| formula | space group | case | theory | result | expt. |
|---|---|---|---|---|---|
| rock-salt BaSe | Fm-3m | (110) surface, 9.3 Å film | PBEsol+D3 | ionisation energy 4.0 eV | BaSe (cubic, Fm-3m): ionisation energy = 4.7 eV (298 K, photoelectric threshold) |
| CuAu-ordered GaAlAs2 | P-4m2 | - | DFT-LDA | calculated bandgap 1.0 eV | - |
| BiPb | P4/mmm, tetragonal | (110) slab, 4.9 Å film | SevenNet-l3i5 (machine-learned potential) | surface energy σ 0.1 J/m2 | - |
| Li18SbAs5 | P-62m | - | AM05 | effective mass of electrons 0.28 m₀ | - |
| Ni2Ge | Pnma | - | GGA-PBE | DOS within ~0.4 eV of E_F 0.491 states/eV per atom | - |
| Cs₂Rb | Fmmm, orthorhombic | (010) slab, 18.9 Å film | PET-OMat-S (machine-learned potential) | surface energy σ 0.0 J/m2 | - |
| AlN | Fm-3m, cubic | - | PBE0@PBE | calculated E_g^dir 7.827 eV | AlN (F-43m): smallest direct gap = 5.93 eV (film, spectroscopic ellipsometry) |
| alpha-GeSe | Pnma, orthorhombic | 2D sheet, 3 layers | rVV10 | cleavage energy 0.5 J/m2 | - |